With HSE, we obtain for strontium aluminum fluoride (SrAlF₆) (Fm3̄m) (fixed CaAlF₆ cell) a calculated band gap of 0.00 eV.
With HSE, we obtain for cesium silver chloride (Cs₅AgCl₄) (I4/mmm) a calculated band gap of 1.83 eV.
With QSGW, we obtain for cadmium hafnate (R3c) a calculated band gap of 4.90 eV.
With HSE06+D3, we obtain for Mg₂Al₂Te₄Se (P3̄m1) (uniaxial strain ∥ [11̄00]: -0.5%) a calculated band gap of 1.51 eV.
Calculations on B19 TiPt (Pmma) (-2% biaxial strain in the (001) plane) with HSE yield a calculated band gap of 0.00 eV.
With PBE0+SOC, we obtain for Ba₃HfZrSnO₉ (P3m1) a calculated band gap of 6.40 eV.
Calculations on barium thallium tantalum oxide (Ba₂TlTaO₆) (Fm3̄m) with r²SCAN yield a calculated band gap of 2.94 eV.
Calculations on scandium indium nitride (ScInN₂) (P3m1) (uniaxial strain ∥ [11̄00]: -1.5%) with HSE yield a calculated band gap of 2.39 eV.
Calculations on wurtzite InN (P63mc) (+3.6% shear strain between [1-100] and [11-20]) with HSE yield a calculated band gap of 0.61 eV. In experiments on unstrained InN (P63mc), the band gap is 0.7 eV (photoluminescence).
With HSE, we obtain for TaNbV2N4 (Pmm2) a calculated band gap of 0.00 eV.
With HSE, we obtain for indium oxide (In₃O₂) (R3̄m) a calculated band gap of 0.00 eV.
Calculations on MgGe₃O₄ (I4mm) with revM11 yield a calculated band gap of 7.36 eV.
Calculations on CdHgTe2 (P-4m2) (1 + 1 superlattice) with TASK yield a calculated band gap of 0.79 eV.
Calculations on the Sr-Au-Al compound SrAu₂Al₃ (P6/mmm) with optB88-vdW yield a calculated band gap of 0.00 eV.
Calculations on the Mo-Pt-Ag compound MoPt₂Ag (P4/mmm) with HSE yield a calculated band gap of 0.00 eV.
With HSE, we obtain for hafnium ruthenium boride (Hf₂Ru₆B) (Fm3̄m) (fixed Nb₂Ru₆B cell) a calculated band gap of 0.00 eV.
Calculations on SrPtSe6 (P-1) with HSE yield a calculated band gap of 1.15 eV.
With B3PW91, we obtain for zirconium tetrabromide (P2/c) a calculated band gap of 4.37 eV.
Calculations on ilmenite-type zinc metatitanate ((0001) biaxial strain, ε = -1.2%) with HSE yield a calculated band gap of 4.77 eV. Experiment gives unstrained ZnTiO3 (R-3) a band gap of 3.1 eV.
With WC, we obtain for scheelite-type barium tungstate a calculated band gap of 4.63 eV.
With GGA-PBEsol, we obtain for K₄IClBr₂ (I4̄) ((001) biaxial strain, ε = +0.75%) a calculated band gap of 3.97 eV.
With HSE, we obtain for the Au-Ag-Sn compound Au₃Ag₃Sn₂ (P6̄m2) a calculated band gap of 0.00 eV.
Calculations on sodium indium oxide (Na₅InO₄) (C2/m) with DD-r²SCANH+SOC yield a calculated band gap of 3.41 eV.
Calculations on TiHfCN (P4mm) with r²SCAN yield a calculated band gap of 0.00 eV.
Calculations on K2NiF4-type potassium tetrafluorozincate with HSE yield a calculated band gap of 6.71 eV.
With HSE, we obtain for V7W (I4/mmm) a calculated band gap of 0.00 eV.
Calculations on indium gallium aluminum phosphide (In₂Ga₃AlP₆) (P4̄m2) with SG4 yield a calculated band gap of 1.19 eV.
Calculations on In6P3NSb2 (P3m1) with r²SCAN yield a calculated band gap of 0.00 eV.
Calculations on Hg₃Se₂Te (Imm2) with mBJ yield a calculated band gap of 0.00 eV.
With r²SCAN, we obtain for Ag₂CdSiSe₃Te (Cm) a calculated band gap of 0.66 eV.
Calculations on SnGe₂Si₅ (R3m) with DFT-LDA (remark: doubtful: the gap is so narrow that the bands may be crossed or inverted) yield a calculated band gap of 0.09 eV.
Calculations on K₂AgI₂Br (Immm) (fixed K₂NaI₂Br cell) with r²SCAN yield a calculated band gap of 2.68 eV.